Simulation summary

Compound & Symmetry & Case & Functional & Remark & Ionization potential [eV] & experimental value \\
\hline
low quartz (silica) & - & (0001) face, 9.2 Å film & GGA-PBE & - & 8.39 & SiO2 (amorphous): ionisation energy 9.4 eV \\
ilmenite-type MgSnO3 & R-3 & (0001) surface, 18.6 Å film & LDA & - & 6.30 & - \\
SnPtS$_4$ & C2/m & atomically thin sheet, 3 layers & PBE+D3(BJ) & - & 5.99 & - \\
Mo$_2$S$_3$Se & P2/m & atomically thin sheet, 1 layer & LDA & doubtful & 5.63 & - \\
MgGeO$_3$ (magnesium metagermanate) & C2/m & (001) face, 17.8 Å film & LDA & - & 7.34 & - \\
(10$\bar{1}$0)-oriented wurtzite silicon carbide surface & - & 5.4 Å film, hydrogen-capped & GGA-PBE & - & 5.07 & - \\
wurtzite InAs & P63mc & (10-10) surface, 15.1 Å film & RPBE & - & 4.68 & InAs (F-43m): ionisation energy 5.3 eV (photoemission threshold) \\
PtSe2 & - & sheet & PW91 & - & 5.78 & - \\
CrSiTe$_3$ (chromium silicon telluride) & R$\bar{3}$ & atomically thin sheet, 2 layers & PBE+D3(BJ) & - & 4.90 & - \\
BeCl$_2$ (beryllium chloride) & P$\bar{3}$m1 & atomically thin sheet, 1 layer & rev-vdW-DF2 & - & 7.79 & - \\
Sn$_2$SSe$_3$ & Pc & atomically thin sheet, 2 layers & r2SCAN+D3(BJ) & doubtful & 6.33 & - \\
BiSb3SeTe5 & Cm & sheet, 1 layer & PBE+D3(BJ) & doubtful & 5.00 & - \\
(11$\bar{2}$0)-oriented CuPt-ordered InGaSb$_2$ surface & R3m & 8.9 Å film & GGA-PBE & - & 4.45 & - \\
(11$\bar{2}$0)-oriented PbSnSTe surface & R3m & 4.4 Å film & GGA-PBE & - & 4.71 & - \\
Sb2Se3 & Pnma & sheet, 2 layers & HSEsol & - & 5.40 & Sb2Se3 (orthorhombic, Pbnm setting, Pnma): ionisation energy 5.13 eV ((100) face, XPS valence band edge and secondary electron cut-off) \\
MoWS$_4$ & - & atomically thin sheet & HSE06@PBE & - & 5.96 & - \\
SbAsO$_4$ & P2$_1$/m & atomically thin sheet, 1 layer & HSE06@PBE & - & 7.53 & - \\
BN (boron nitride) & - & Si at the N position in a sheet, 1 in 16 & GGA-PBEsol & doubtful & 5.33 & - \\
LaLuO$_3$ (lanthanum lutetium oxide) & - & slab model of the (11$\bar{2}$0) surface, about 8 Å thick (on the ordered crystal's own axes) & HSE06@PBE & - & 5.47 & - \\
YNbO$_4$ (yttrium niobate) & P2$_1$ & (100) face, 5.2 Å film & GGA-PBE & - & 6.78 & - \\
3R-WS2 & R3m & sheet, 2 layers & GGA-PBE & doubtful & 5.06 & WS2 (R3m): ionisation energy 5.74 eV (film, 1 layer) \\
galena (PbS) & Fm-3m & (001) surface, 12.0 Å film & GGA-PBEsol & - & 4.48 & PbS (Fm-3m): ionisation energy 5 eV (photoemission threshold) \\
WMoSSe$_3$ & Pmn2$_1$ & atomically thin sheet, 3 layers & PBE+D3(BJ) & doubtful & 4.45 & - \\
WMoS$_3$Te & - & atomically thin sheet & HSE06@PBE & doubtful & 6.09 & - \\
(110)-oriented B1 zinc oxide surface & - & 12.1 Å film & GGA-PBEsol & - & 5.19 & ZnO (P63mc): ionisation energy 7.92 eV \\
(110)-oriented zinc-blende gallium phosphide surface & F$\bar{4}$3m & 11.7 Å film & PBE0@PBE & - & 6.10 & ionisation energy 6.01 eV ((110) face) \\
Na2ZnGeO4 & C2/m & (010) surface, 4.5 Å film & HSE06@PBE & - & 5.49 & - \\
(11$\bar{2}$0)-oriented Sn$_3$CGe$_2$ surface & P3m1 & 4.1 Å film & LDA & - & 4.84 & - \\
(10$\bar{1}$0)-oriented wurtzite aluminum nitride surface & P6$_3$mc & 8.1 Å film & HSE06@PBE & - & 6.54 & AlN (P63mc): ionisation energy 9.5 eV (air-exposed epitaxial film, unchanged after sputter and anneal, synchrotron ARUPS) \\
GeSb$_2$Te$_4$ (GST124) & R3m & atomically thin sheet, 1 layer & LAK & doubtful & 4.54 & - \\
SiP (silicon phosphide) & - & atomically thin sheet & PBEsol+D3 & - & 5.79 & - \\
(11$\bar{2}$0)-oriented CuPt-ordered InAlP$_2$ surface & - & 4.0 Å film & HSE06@PBE & - & 6.18 & - \\